formula	symmetry	case	theory	remark	result	expt.
hcp elemental lithium	P63/mmc	-	DFT (PBEsol)	-	DOS within ~0.4 eV of EF 0.477 states/eV per atom; polarization-averaged intraband plasma energy 6.485 eV; ħω_p,ab 6.396 eV; unscreened plasma frequency along c 6.659 eV; bulk resistivity × MFP, directional mean 9.702 10⁻¹⁶ Ω m²; basal-plane ρλ 9.857 10⁻¹⁶ Ω m²	Li (Im-3m): plasma energy 6.4 eV (by fitting optical data), plasma energy 6.4 eV (Drude fit to optical data)
ThNiIn	P-62m	(10-10) surface, 18.8 Å film	DFT (r2SCAN)	-	mean nearest-neighbor separation 2.799 Å; slab thickness between the outermost nuclei 17.54 Å; min. internuclear distance 2.619 Å	-
lithium carbide (LiC6)	P6/mmm	-	DFT (PBE)	-	DOS within ~0.2 eV of EF 0.160 states/eV per atom	-
hafnium tin sulfide (HfSnS4)	Imma	Al_Sn, on 1 of 4 sublattice sites	DFT (r2SCAN)	-	calculated largest spacing between adjacent energy levels near the Fermi level 0.645 eV; calculated HOMO-LUMO gap 0.000 eV	-
MoSi2-type FeAl2	I4/mmm	(001) surface, 12.7 Å film	DFT (PBEsol)	doubtful	mean nearest-neighbor separation 2.458 Å; slab thickness between the outermost nuclei 11.01 Å; min. internuclear distance 2.447 Å	-
Si3CGe2	P3m1	(11-20) slab, film 3.6 angstroms in thickness	DFT-LDA	-	EA 4.57 eV	-
Mo3SeS5	Cm	sheet, layer count 1	vdW-DF-cx	doubtful: it includes the strain energy of another functional's geometry	E_form -0.93 eV/atom	-
tantalum niobium nitride (TaNb2N3)	P-6m2	V_Nb^0, 24-atom supercell, referenced to the pure elements	PET-MAD-S 1.6 (machine-learned potential)	-	defect formation enthalpy ΔHf 2.98 eV	-
rock-salt lanthanum monoselenide	Fm-3m	(110) slab, film 8.5 angstroms in thickness	DFT (PBE)	-	E_vac − EF 2.50 eV	-
Nb3WS3Se4Te	Cm	-	DFT-LDA	-	DOS within ~0.4 eV of EF 0.609 states/eV per atom; energy relative to the composition-weighted average of W4S3Se4Te and Nb4S3Se4Te in their Cm forms 0.872 meV/atom	-
NbGe2 (niobium digermanide)	P3212	V_Ge^0, 27-atom cell, Nb-rich growth conditions	DFT (PBEsol)	-	defect formation enthalpy ΔHf 1.33 eV	-
YTaBr7Cl	P1	-	SevenNet-l3i5+D3(BJ) (machine-learned potential)	-	E_form -1.52 eV/atom	-
graphite (C)	P63/mmc	neutral C vacancy (site 1 of 2), 36-atom cell	rev-vdW-DF2	-	mean outward relaxation of the nearest neighbours around the defect 0.039 Å; largest displacement magnitude among host-lattice atoms 0.039 Å	-
Sc2Se2Te	R-3m	sheet, layer count 3	optB86b-vdW	-	EA 4.79 eV	-
L10 iron palladium	-	(110) slab, film 7.6 angstroms in thickness	BLYP	-	DOS within ~0.2 eV of EF 0.962 states/eV per atom; spin polarisation in the vicinity of the Fermi level -69.43 %; largest local spin magnetic moment μ_spin 3.149 Bohr magnetons	-
intermetallic TiCo2Hg	Fm-3m	-	DFT (PBE)	-	a 6.060 Å; crystal density 10.93 g/cm³; mean nearest-neighbor separation 2.624 Å; min. internuclear distance 2.624 Å	-